Computed values

zinc-blende aluminum nitride, 3 GPa by HSE06 => theoretical min. direct gap 5.704 eV [expt.: AlN (F-43m): smallest direct gap 5.93 eV (film, spectroscopic ellipsometry)]